First-principles data

Crystal; Space group; experiment; Functional; E_f [eV per atom]
LiSAF (LiSAF); -; -; SCAN; -3.89
CsBiGeS4; #14; -; DFT-PBE; -0.66
Pb3Bi(PO4)3; Cc; -; HSEsol; -2.02
hexagonal praseodymium(III) oxide; -; formation enthalpy = -1810 kJ/mol (powder, 298 K, solution calorimetry); MS2; -3.37